{"compound": "face-centered cubic platinum", "measured": "volume = 15.08 Å³/atom (diffraction)", "method": "SCAN", "average volume per atom [Å³/atom]": 15}
{"compound": "SrRuO3 (monostrontium ruthenate)", "space_group": "#63", "measured": "SrRuO3 (Pnma): volume = 12.08 Å³/atom (diffraction)", "method": "PBEsol", "average volume per atom [Å³/atom]": 12}
{"compound": "Sc2MgSiO6", "space_group": "#187", "method": "PBE", "remark": "without LO-TO splitting", "highest phonon wavenumber at q = 0 (without LO–TO splitting) [cm-1]": 1008}
{"compound": "Na3V6N11", "space_group": "P4bm", "system": "at 2.5 GPa", "method": "HSEsol", "calculated band gap [eV]": 1.6}